| formula | space group | system | method | remark | theoretical E_gap [eV] | measured |
|---|---|---|---|---|---|---|
| ordered Cs₀.₅Rb₀.₅InO (0 1 0) | Cm | thickness t = 3.6 Å | TASK | doubtful: the cells may differ in a second way, such as a distortion that only some of them made, so their differences needn't come from the stated change | 2.81 | - |
| Al₂B₂N₃As (0 1 0) | Cm | thickness t = 5.3 Å | HSE12s+SOC | - | 2.17 | - |
| Hg2Zn5Cd3S2Te8 | P1 | - | r2SCANh | - | 1.60 | - |
| Nb₄Au (0 0 1) | C2/m | thickness t = 5.4 Å | DFT (r2SCAN) | - | 0.00 | - |
| Ba₂Au₂Sn (1 0 0) | Immm | thickness t = 9.5 Å | hybrid DFT (HSE06) | - | 0.00 | - |
| AgSbS₂ (0 0 1) | P2/c | thickness t = 5.4 Å | DFT (r2SCAN) | - | 1.25 | bulk AgSbS2 (miargyrite, monoclinic, Cc): band gap 1.72 eV (powder, diffuse reflectance spectroscopy) |
| TaTe3 | P21/m | - | rVV10 | - | 0.00 | - |
| NbRu₃ | I4/mmm | - | HSE03 | - | 0.00 | NbRu3 (phase not stated): band gap 0 eV (a metal, no gap) |
| TaVB4 | P6/mmm | (11-20) surface, 7.6 Å film | r2SCAN+D3(BJ)-ATM+SOC | - | 0.00 | - |
| ordered Ca₅N₂Se₀.₅S₁.₅ | P1 | - | r2SCAN+D4 | - | 1.83 | - |
| YTeO | Cmce | - | hybrid DFT (HSE06) | - | 0.00 | - |
| Ta₆Ru₅Rh | C2/m | - | hybrid DFT (HSE06) | - | 0.00 | - |